Formula & Space group & System & Theory & Remark & Result & observed \\
\hline
Bi2Sb2Se3Te3 & - & neutral Sb_Te (6-fold site) in a sheet, 20-site supercell & HISS & - & computed widest gap near the Fermi level 0.457 eV; computed gap between filled and empty levels 0.457 eV; net spin moment of the cell 1 μB; largest spin moment on one atom 0.245 μB & - \\
Ag2AuGa4Sr & I4/mmm, No. 139 & - & MACE-MPA-0 (machine-learned potential) & - & formation energy -0.28 eV/atom & - \\
Bi2CuO4 & I4/mmm & (100) surface, 9.8 Å film & DFT (PBEsol) & - & surface energy 0.75 J/m2 & - \\
AsPd5Pt & P4/mmm, No. 123 & neutral V_Pd (11-fold site), 28-atom cell, μ_i = μ_i(pure element) & HSE06 hybrid DFT & doubtful: it includes the strain energy of another functional's geometry & formation energy 1.41 eV & - \\
MoPt4Rh4 (110) & I4/mmm, No. 139 & 11.5-Å-thick slab & SOGGA & - & work function 5.16 eV & - \\
Cs2NiCl5 & I4mm & (100) surface, 18.0 Å film & DFT (PBEsol) & - & magnetic moment 0.12 μB/atom & - \\
P3W2 & C2/m, No. 12 & - & DFT (PBEsol) & - & formation energy -0.46 eV/atom & - \\
CaF3Rb & P4/mbm, No. 127 & - & DFT (PBEsol) & - & electron effective mass 0.50 m_e & - \\
Ba2Bi2Zn & Cmc2_1, No. 36 & - & MACE-MPA-0 (machine-learned potential) & - & volume 39.6 Å³/atom & Ba2Bi2Zn (Ibam): volume = 36.96 Å³/atom (200 K, diffraction) \\
CdHg4S2Se3 (100) & Imm2, No. 44 & 8.5-Å-thick slab & SOGGA & - & ionization potential 5.40 eV & - \\
CuI & - & neutral V_Cu in a sheet, 36-atom cell, I-rich growth conditions & DFT-LDA & doubtful: it includes the strain energy of another functional's geometry & formation energy -0.79 eV & - \\
ZrTiSe4 & P2/m & Bi substituting for Se (next to 2 Ti and 1 Zr), 25% Bi & vdW-DF3-opt2 & - & density of states within about 0.4 eV of the Fermi level 0.565 states/eV per atom & - \\